Calculated properties

Within DFT (PBEsol), KClF₂ [R3̄m] is found to have a mean atomic volume of 23 Å3/atom.
AlMn₂B₂ MAB phase was studied in PET-OMat-S (machine-learned potential), where its mean atomic volume equals 9 Å3/atom. Experimentally, it has a volume of 9.35 Å³/atom (diffraction).
AgGaTe2 [I-42d] was studied in B1WC, where its mean atomic volume equals 30 Å3/atom. In the lab, it shows a volume of 29.51 Å³/atom (diffraction).
Within DFT (PBEsol), intermetallic Pt₄AgTi₄Cu [Pmm2] is found to have a mean atomic volume of 15 Å3/atom.